{"formula": "NbTi3C2N2", "sg": "I4/mmm", "xc": "PET-OMAD-S (machine-learned potential)", "polycrystalline shear modulus in the Voigt-Reuss-Hill approximation [GPa]": 165.6, "aggregate Young's modulus Y (VRH) [GPa]": 406.8, "elastic tensor component C11 [GPa]": 546.2, "elastic tensor component C12 [GPa]": 98.37, "elastic tensor component C13 [GPa]": 103.3, "elastic tensor component C33 [GPa]": 544.2}
{"formula": "MgPbSSe", "sg": "P4/mmm", "case": "on the lattice of MgCdSSe", "xc": "MS-B86bl", "calculated band gap [eV]": 0.00}
{"formula": "Sr3ZnMg3Si2", "sg": "P-62m", "xc": "r²SCAN", "ρ(300 K) [micro-ohm cm]": 72.6}
{"formula": "Pt5AlSn", "sg": "P4/mmm", "xc": "GGA-PBEsol", "lowest q = 0 optical phonon frequency ν_opt (minus sign if imaginary) [cm^-1]": 68.98}
{"formula": "WMoIrRu", "sg": "Pmmm", "xc": "PET-OMat-S (machine-learned potential)", "remark": "without LO-TO splitting", "ω_max(Γ) [cm^-1]": 192}
{"formula": "BeMn3Se4", "sg": "R3m", "xc": "AM05", "remark": "not the ground state; doubtful: it includes the strain energy of another functional's geometry", "heat of formation [eV per atom]": -0.26}
{"formula": "ordered GaP0.8Sb0.2", "sg": "Cm", "xc": "LDA", "calculated band gap [eV]": 0.71}
{"formula": "ordered LiAgSe0.25S0.75", "sg": "Cm", "xc": "GGA-PBEsol", "remark": "doubtful", "relative permittivity ε_r (electronic contribution, averaged over directions)": 6.832, "orientationally averaged refractive index in the long-wavelength limit": 2.614}
{"formula": "Pb4SnTe5", "sg": "R-3m", "case": "-3% isotropic strain within the (0001) plane", "xc": "r2SCAN+rVV10", "remark": "doubtful: the gap is so narrow that the bands may be crossed or inverted", "calculated E_g (direct) [eV]": 0.555, "lab value": "Pb0.8Sn0.2Te (alloy, Fm-3m): band gap = 0.21 eV (300 K, p-type, near-surface region, from extrapolation of capacitance curve, electrolyte capacitance-voltage)"}
{"formula": "InGa2AlAs4", "sg": "I-4", "xc": "r²SCAN", "remark": "without LO-TO splitting", "ω_max(Γ) [cm^-1]": 344}
{"formula": "NaAuPbTe2", "sg": "P2/c", "xc": "GGA-PBEsol", "m_e* [m_0]": 0.25}
{"formula": "HfGeO4", "sg": "I41/amd", "xc": "MS1", "heat of formation [eV per atom]": -2.72}
{"formula": "Sc3YAl2N6", "sg": "P-3m1", "xc": "LDA", "V/N [A^3/atom]": 10.4}
{"formula": "K3InI4", "sg": "I4/mmm", "case": "uniaxial ε_[100] = +3%, ε_⊥ = 0", "xc": "mBJ", "calculated band gap [eV]": 2.85}
{"formula": "ordered Cs0.5K0.5SbS0.5Se1.5", "sg": "P1", "xc": "GGA-PBEsol", "m_e* [m_0]": 0.54}
{"formula": "CsLi2Cl2I", "sg": "P21/m", "xc": "DD-RSH-CAM", "calculated E_g (direct) [eV]": 7.774}
{"formula": "germanium(IV) selenide", "sg": "P41212", "xc": "r2SCAN50+SOC", "V/N [A^3/atom]": 27.1}
{"formula": "NbSi", "sg": "Pnma", "xc": "LDA", "remark": "doubtful: it includes the strain energy of another functional's geometry", "heat of formation [eV per atom]": -0.60}
{"formula": "Ga2AlN2P", "sg": "Imm2", "xc": "GGA-PBEsol", "V/N [A^3/atom]": 13.7}
{"formula": "A15 Cr3Pt", "case": "6 GPa", "xc": "r2SCAN+SOC", "V/N [A^3/atom]": 12.2, "lab value": "Cr3Pt (Pm-3n) at ambient pressure: volume = 13.03 Å³/atom (diffraction)"}
{"formula": "ordered In0.6Al0.4P0.8Sb0.2", "sg": "R3m", "case": "+4.5% isotropic strain within the (0001) plane", "xc": "GGA-PBEsol", "V/N [A^3/atom]": 26.5}
{"formula": "Co2GaGe", "sg": "Fm-3m", "xc": "HSE06", "density of electronic states g(E) within roughly 0.2 eV on either side of the Fermi level [states/eV per atom]": 0.259, "near-E_F spin polarization [%]": -14.41, "largest atomic spin magnetic moment [μ_B]": 1.096}
{"formula": "copper(I) tetrathiophosphate", "sg": "P-43m", "xc": "GGA-PBEsol", "heat of formation [eV per atom]": -0.30}
{"formula": "Sc4TiO8", "sg": "C2/m", "xc": "DD-r2SCANH", "calculated E_g (direct) [eV]": 5.369}